Simulation summary

We ran r2SCAN on the (110) Hf4IrAu surface [P4/mmm] (4.6 Å thick) and found that its average nearest-neighbor distance is 2.684 Å, its extent of the slab's atomic coordinates along the surface normal is 2.197 Å and its minimum atomic pair distance r_min is 2.618 Å. We ran r2SCAN on Rh4NiAuGa2 [P4/mmm] and found that its density of states within about 0.4 eV of the Fermi energy is 0.811 states/eV per atom, its spin polarization around the Fermi energy is -15.51 % and its maximum local spin moment is 1.003 μ_B. We ran PBEsol on the (11-20) TiRhGe surface [P63/mmc] (8.6 Å thick) and found that its electron work function is 4.53 eV. We ran r2SCAN on the (101) WPt3Cu2 surface [P4/mmm] (10.7 Å thick) and found that its density of states within about 0.2 eV of the Fermi energy is 0.595 states/eV per atom. We ran HSE06 on a (10-10) film of Mg5Cu (about 9 Å thick ({11-20} on the underlying hexagonal axes), with Ag for the outermost Mg) and found that its theoretical energy gap is 0.00 eV. We ran r²SCAN+rVV10 on substitutional chromium (Cr_Sn) in α-Sn [Fd-3m] (sublattice concentration 1/32) and found that its density of states within about 0.4 eV of the Fermi energy is 0.182 states/eV per atom and its maximum local spin moment is 3.690 μ_B. We ran r²SCAN+D3(BJ)-ATM on ordered LiBr0.5I0.5 [Cm] and found that its theoretical Eg^dir is 4.906 eV. When ordered Cd0.5Hg0.25Zn0.25Te [Pmm2] is calculated with r²SCAN+SOC, the theoretical largest energy gap near the Fermi level is 0.506 eV and the theoretical ε(lowest unoccupied) − ε(highest occupied) is 0.506 eV. We ran PET-OMat-S (machine-learned potential) on Ti6Sn2Pt [P-62m] and found that its cell volume per atom is 18.3 A^3/atom. When a substitutional thallium impurity at the cadmium site (Tl_Cd) in alpha-UCdO4 (sublattice concentration 1/4) is calculated with PBEsol+U+D4, the net spin magnetic moment per cell is 1 μ_B and the maximum local spin moment is 0.173 μ_B. We ran PBEsol on the (001) MoCo8 surface [I4/mmm] (3.5 Å thick) and found that its density of states within about 0.2 eV of the Fermi energy is 1.512 states/eV per atom, its spin polarization around the Fermi energy is -44.75 % and its maximum local spin moment is 1.493 μ_B. When a substitutional tin impurity at the copper site (Sn_Cu) in stannite Cu2HgSiTe4 [I-42m] (sublattice concentration 1/8) is calculated with HSE06 (remark: doubtful: it includes the strain energy of another functional's geometry), the substitutional energy is 2.25 eV. When ZrPd2Au [I4/mmm] is calculated with HSE06 (remark: doubtful: it includes the strain energy of another functional's geometry), the enthalpy of formation is -0.86 eV/atom. When the (001) Rb2MgCl2Br2 surface [I4/mmm] (8.4 Å thick) is calculated with HSE06, the theoretical energy gap is 5.62 eV. We ran PBEsol+DMFT on a substitutional manganese impurity at the cobalt site (Mn_Co) (site 2 of 3) in FeCo5Pt6 [P4/mmm] (dopant: Mn, 20%) and found that its largest screened d-shell local moment in the paramagnetic phase is 3.720 μ_B and its largest instantaneous d-electron local moment is 3.861 μ_B. When a neutral vacancy on the zinc sublattice (V_Zn) (site 2 of 3) in CaMg2Zn9 [C2/m] (pure-element reservoirs, 36-atom supercell) is calculated with HSE06 (remark: doubtful: it includes the strain energy of another functional's geometry), the defect formation energy is 0.45 eV. We ran PBEsol on the (110) surface of In3Te [P4/mmm] (11.1 Å film) and found that its γ_surf is 0.34 J/m². We ran r2SCAN on MgSc4Zr [P4/mmm] and found that its cell volume per atom is 24.1 A^3/atom. When a substitutional bismuth impurity at the antimony site (Bi_Sb) in RbKNaSb [F-43m] (sublattice concentration 1/8) is calculated with LDA (remark: doubtful: it includes the strain energy of another functional's geometry), the substitutional energy is 0.11 eV. Experiment gives PrAsTe (Pnma) a volume of 26.90 Å³/atom (153 K, diffraction). When PrAsTe [Pnma] is calculated with PET-OMat-S (machine-learned potential), the cell volume per atom is 28.1 A^3/atom. We ran HSE06 on a (11-20) film of AgInSe2 (about 9 Å thick (on the ordered crystal's own axes), with S for the outermost Se) and found that its conduction band minimum below the vacuum level is 4.59 eV. We ran MACE-MPA-0 (machine-learned potential) on a substitutional zinc impurity at the mercury site (Zn_Hg) in Sr2HgO2Br2 [C2/m] (sublattice concentration 1/4) and found that its substitutional energy is -1.48 eV. We ran HISS on the (010) surface of CuFe2S3 [Pnma] (14.4 Å film) (remark: doubtful: it includes the strain energy of another functional's geometry) and found that its γ_surf is 0.11 J/m². We ran HSE12 on an atomically thin sheet of AuHS [Aem2] (1-layer-thick film) and found that its theoretical Eg^dir is 3.367 eV.